Calculated properties

Formula	Space group	System	Functional	Remark	Result	experiment
KFeSe2	C2/c, no. 15	(001) plane strained biaxially by +0.75%	AM05	-	calculated band gap 0.45 eV	-
Sn3S5Te	P31m, no. 157	-	r2SCAN+D3(BJ)	-	Hill shear modulus 20.14 GPa; Hill Young's modulus EH 49.98 GPa; single-crystal elastic constant C11 119.0 GPa; single-crystal elastic constant C12 32.52 GPa; single-crystal elastic constant C13 11.69 GPa	-
TaNbN2	P-3m1, no. 164	(11-20) plane strained biaxially by -0.75%	optB88-vdW	-	calculated band gap 0.00 eV	-
Zr3Se5Te	R3, no. 146	(0001) plane strained biaxially by -3%	r2SCAN+D3(BJ)	-	N(E) within ~0.2 eV of EF 0.056 states/eV per atom; E(ε) − E(0) 20.58 meV atom⁻¹; direction-averaged in-plane stress σip (positive for tension) -4.196 GPa	-
Fe7Ni	Pmmm, no. 47	-	EAM (force field)	-	bulk modulus B0 192 GPa	-
LaCoZn3	Pm-3m, no. 221	at 15 gigapascals	optB88-vdW+SOC	-	N(E) within ~0.2 eV of EF 0.751 states/eV per atom	-
C2H6Mg	P21/c, no. 14	-	rVV10	-	conduction-band effective mass 0.47 m_e	-
AgAu4AlSn2	Pmm2, no. 25	using the AgAu4InSn2 cell parameters	r²SCAN	doubtful: it relaxed to a cell whose proportions differ from the given one's by over 8%	N(E) within ~0.2 eV of EF 0.366 states/eV per atom	-
C22H18O2	P-1, no. 2	at 1 gigapascals	rVV10	doubtful	conduction-band effective mass 7.13 m_e	-
Rb2CaMgSb2	Ima2, no. 46	-	r²SCAN	-	energy relative to the ordered P-4m2 structure 3.748 meV atom⁻¹	-
CeNi2P2	I4/mmm	-0.8% biaxial strain in the (100) plane	GGA-PBEsol	-	atomic volume 14.0 Å³/atom	-
Cu2CdGeTe4	Fmm2, no. 42	-	GGA-PBEsol	-	atomic volume 28.1 Å³/atom	-
AuPF6	Fm-3m, no. 225	using the AuAsF6 cell parameters	GGA-PBEsol	doubtful	harmonic mean of the directional hole effective masses 4.611 m_e	-
CI2OS	P21/c, no. 14	-	r2SCAN+D3(BJ)	-	lowest zone-center optical phonon frequency (negative if imaginary) 19.33 cm⁻¹; average electronic part of the relative permittivity 4.742; orientationally averaged refractive index in the long-wavelength limit 2.178	-
HfW2C2	R-3m, no. 166	-	r²SCAN	-	N(E) within ~0.2 eV of EF 0.422 states/eV per atom	-
Nb3VO10	Pm, no. 6	-	rev-vdW-DF2	-	calculated minimum direct band gap 1.822 eV	-
Ru2PtNiAl4	P4mm, no. 99	-	GGA-PBEsol	-	N(E) within ~0.2 eV of EF 0.436 states/eV per atom	-
CO2	P42/mnm, no. 136	-	MVS	doubtful	harmonic mean of the directional hole effective masses 3.119 m_e	-
VF4	P21/c, no. 14	FM spin arrangement	vdW-DF-cx	-	atomic volume 12.7 Å³/atom	VF4 (P21/c): volume 12.83 Å³/atom (diffraction)
MgMo5S8	F-43m, no. 216	-	r2SCAN+SOC	-	atomic volume 18.5 Å³/atom	-
trirutile ZnTa2O6	-	-	GGA-PBEsol	-	lowest zone-center optical phonon frequency (negative if imaginary) 39.75 cm⁻¹; average electronic part of the relative permittivity 5.694; strong-absorption onset (α = 10 μm⁻¹) 3.463 eV; spectral reflectance at 589 nm 19.54 %; index of refraction at 589 nm 2.585; extinction coefficient k at 589 nm 0.000	-
Pb3Zn3S2Se4	Cm	-	mBJ	-	conduction-band effective mass 0.62 m_e	-
Mg2RhAl3	R-3m, no. 166	-	HSE03	-	N(E) within ~0.2 eV of EF 0.287 states/eV per atom; Hill shear modulus 63.39 GPa; Hill Young's modulus EH 156.3 GPa; single-crystal elastic constant C11 169.9 GPa; single-crystal elastic constant C12 48.37 GPa; single-crystal elastic constant C13 56.78 GPa	-
Hf2TiMoN2	Amm2, no. 38	-	HSE	-	N(E) within ~0.2 eV of EF 0.325 states/eV per atom	-